Simulation summary

Ta2 W5 in R-3m; PBEsol (remark: without LO-TO splitting); highest zone-center phonon 202 cm⁻¹
CdGa2O4 (cadmium gallate) in P-42m; PET-OMAD-S (machine-learned potential) (remark: without LO-TO splitting); highest zone-center phonon 662 cm⁻¹
Al1 Mg1 Ni2 in P4/mmm; PBEsol (remark: without LO-TO splitting); highest zone-center phonon 326 cm⁻¹
C1 Ga1 Ta2 in R3m; HSE06 (remark: without LO-TO splitting); highest zone-center phonon 684 cm⁻¹
As1 Ga3 S2 in Immm; SevenNet-0 (machine-learned potential) (remark: doubtful: it relaxed to a cell whose proportions differ from the given one's by over 8%; without LO-TO splitting); highest zone-center phonon 240 cm⁻¹
Nb (niobium) in Fddd, at 9 GPa; PET-MAD-S 1.6 (machine-learned potential) (remark: without LO-TO splitting); highest zone-center phonon 224 cm⁻¹
ordered Mg0.25Cd0.25Zn0.5Te in P3m1; PBEsol (remark: without LO-TO splitting); highest zone-center phonon 273 cm⁻¹
As2 Mg1 O6 in P-31m; r²SCAN (remark: without LO-TO splitting); highest zone-center phonon 757 cm⁻¹
Au1 In4 Pd1 in P4/mmm; PBEsol (remark: without LO-TO splitting); highest zone-center phonon 166 cm⁻¹
Pd1 Si1 Ta1 in P-62m; MACE-MPA-0 (machine-learned potential) (remark: without LO-TO splitting); highest zone-center phonon 368 cm⁻¹
C1 Ga1 O1 Y1 in R-3m; MACE-MPA-0 (machine-learned potential) (remark: without LO-TO splitting); highest zone-center phonon 560 cm⁻¹
Fr1 Se2 Y1 in R-3m; r²SCAN (remark: without LO-TO splitting); highest zone-center phonon 202 cm⁻¹
AuBe5-type ZrNi5 in F-43m; SevenNet-0 (machine-learned potential) (remark: without LO-TO splitting); highest zone-center phonon 394 cm⁻¹
Hf2ZnN in R-3m, -2.4% biaxial strain in the (0001) plane; r²SCAN (remark: without LO-TO splitting); highest zone-center phonon 552 cm⁻¹
Hf1 Ni1 P1 in P-6m2; MACE-MPA-0 (machine-learned potential) (remark: without LO-TO splitting); highest zone-center phonon 400 cm⁻¹
wurtzite zinc oxide in P63mc, +0.5% strain applied along the [1-100] axis; PBEsol (remark: without LO-TO splitting); highest zone-center phonon 529 cm⁻¹; vs measured: unstrained ZnO (P63mc): highest zone-centre phonon = 551.7 cm⁻¹ (single crystal, 10 K, inelastic neutron scattering)
Ca2 Cl5 Rb1 in Immm, at 6 GPa; r²SCAN (remark: without LO-TO splitting); highest zone-center phonon 321 cm⁻¹
Ca8AgPd3 in P422; PBEsol (remark: without LO-TO splitting); highest zone-center phonon 210 cm⁻¹
Cu3 Ti1 in Pmmn, -3% strain along [010], no Poisson relaxation; PET-OMAD-S (machine-learned potential) (remark: without LO-TO splitting); highest zone-center phonon 284 cm⁻¹
Ba1 Cd1 Cu2 P2 in P-3m1, at the lattice parameters of BaMgCu2P2; HSE06 (remark: without LO-TO splitting); highest zone-center phonon 255 cm⁻¹
Hf1 S3 Se1 Sn1 in Cm, at the lattice parameters of HfPtS3Se; r2SCAN+D3(BJ) (remark: without LO-TO splitting); highest zone-center phonon 360 cm⁻¹
Sc3 Se1 Te2 in P-3m1, -4.5% strain along [0001], no Poisson relaxation; MACE-MPA-0 (machine-learned potential) (remark: without LO-TO splitting); highest zone-center phonon 216 cm⁻¹
Br2 Cl2 Mg1 Rb2 in I4/mmm; MACE-MPA-0 (machine-learned potential) (remark: without LO-TO splitting); highest zone-center phonon 218 cm⁻¹
Be1 Bi2 Cs4 in R-3m; PET-OMat-S (machine-learned potential) (remark: without LO-TO splitting); highest zone-center phonon 622 cm⁻¹